Calculated properties

Formula, Space group, Case, Theory, Remark, Result, measured
BaCuGe₃, No. 107, same cell size and shape as BaAuGe₃, HSE06, -, calculated E_g 0.00 eV, -
Hf₃Te₂, No. 139, -, HSE06+D3(BJ), -, wavenumber of the lowest-lying optical phonon at the Brillouin zone centre (negative if imaginary) 70.59 1/cm, -
Ag₂CdGeSeTe₃, No. 8, -, SG4, -, wavenumber of the lowest-lying optical phonon at the Brillouin zone centre (negative if imaginary) 22.97 1/cm, -
Mg3Ca, Fm-3m, -, PBEsol, -, electron-phonon interaction constant lambda 0.303; mean free path of electrons at 300 K 11.19 nm, -
TiIr₂Ga, No. 139, -, PET-OMat-S (machine-learned potential), -, atomic volume 14.6 Å³ per atom, -
Au₄CuSn, No. 65, -, SCAN, doubtful: it includes the strain energy of another functional's geometry, formation energy per atom -0.01 eV/atom, -
MgCd2ZnTe4, P-42m, -, r²SCAN, -, m_e* 0.13 m₀, -
Sr₄CdSnP₂As₂, No. 6, -, MACE-MPA-0 (machine-learned potential), -, wavenumber of the lowest-lying optical phonon at the Brillouin zone centre (negative if imaginary) 33.85 1/cm, -
CsBe₄As₃, No. 123, -, PBEsol, doubtful, average high-frequency dielectric constant 9.238; mean long-wavelength refractive index 3.039, -
YSc₂In₂N₅, No. 12, -, PBEsol, -, directional harmonic mean hole mass ⟨1/m_h*⟩⁻¹ 0.646 m₀; polycrystalline shear modulus in the Voigt-Reuss-Hill approximation 109.1 GPa; isotropic Young's modulus in the Voigt–Reuss–Hill (VRH) scheme 273.7 GPa; Poisson's ratio from the Hill-averaged bulk and shear moduli 0.254; v_L (polycrystal) 7.177 km/s, -
YZnAs, No. 187, -, PBEsol, doubtful, direction-averaged ω_p 2.362 eV; unscreened plasma energy in the basal plane 2.438 eV, -
LiAuTe, No. 216, -, HSEsol, -, atomic volume 21.5 Å³ per atom, -
Cd₅S₃Te₂, No. 44, -, revTPSS, doubtful: it includes the strain energy of another functional's geometry, formation energy per atom -0.46 eV/atom, -
NbMoPt₆Zn₄, No. 139, -, HSE06, -, atomic volume 14.7 Å³ per atom, -
nitrogen, No. 71, at p = 4.5 GPa, PBE0, -, calculated minimum direct band gap 9.755 eV, "N2 (Pa-3): optical gap 8.5 eV (film, 6 K, VUV absorption)"
β-cristobalite silica, No. 122, -, MS2, -, atomic volume 15.3 Å³ per atom, "SiO2 (P3221): volume 12.56 Å³/atom (298 K, diffraction)"
CdF2, Pnma, -, r²SCAN, -, atomic volume 12.0 Å³ per atom, CdF2 (Fm-3m): volume 13.03 Å³/atom (diffraction)
Na₂SnTeO₆, No. 148, -, TASK, -, calculated minimum direct band gap 2.439 eV, -
Ag₂CdGeS₂Se₂, No. 42, same cell size and shape as Ag₂CdSnS₂Se₂, HSE06, -, calculated E_g 1.03 eV, -
Hf₂TaIr, No. 123, same cell size and shape as Hf₂TaNi, optPBE-vdW, -, calculated E_g 0.00 eV, -
YZrPtPd, No. 216, -, vdW-DF2, -, wavenumber of the lowest-lying optical phonon at the Brillouin zone centre (negative if imaginary) 51.80 1/cm, -
AsSeCl, No. 156, (0001)-plane biaxial strain: +3%, LDA, -, atomic volume 23.3 Å³ per atom, -
Al₃NPAs, No. 44, -, PET-OMAD-S (machine-learned potential), without LO-TO splitting, highest-frequency Γ mode without LO–TO splitting 502 1/cm, -
TaAg₂Ga₃, No. 99, -, SOGGA11, doubtful, DOS near E_F (about ±0.2 eV) 0.454 states/eV per atom, -
HfOsIrAl, F-43m, on the lattice of TiOsIrAl, r²SCAN, -, avg. NN distance r_NN 2.633 angstrom; average Hf-site bond length (8 nearest neighbors) 2.633 angstrom, -
nickel tungstate, No. 13, (100)-plane biaxial strain: -3%, HSE06, not the ground state, wavenumber of the lowest-lying optical phonon at the Brillouin zone centre (negative if imaginary) 103.9 1/cm, -
K₂Na₂ZrS₃Se, No. 8, -, HSE06, "doubtful: the cells may differ in a second way, such as a distortion that only some of them made, so their differences needn't come from the stated change", calculated E_g 3.90 eV, -
TiAuZnSn, No. 47, -, HSE06, -, polycrystalline transverse sound velocity 2.227 km/s; elastic Debye temperature θ_D 285.8 K, -
HgSnSe, Cmme, at 6 GPa, AM05, -, calculated E_g 0.00 eV, -
Ag₁₀PtAu, No. 69, -, optB88-vdW, -, DOS near E_F (about ±0.4 eV) 0.277 states/eV per atom, -
Fe3As2, P-3m1, on the lattice of Ru3As2, HSE06, doubtful, wavenumber of the lowest-lying optical phonon at the Brillouin zone centre (negative if imaginary) -332.0 1/cm, -
Na₄H₄TeS₃, No. 1, -, PBEsol, -, m_e* 0.26 m₀, -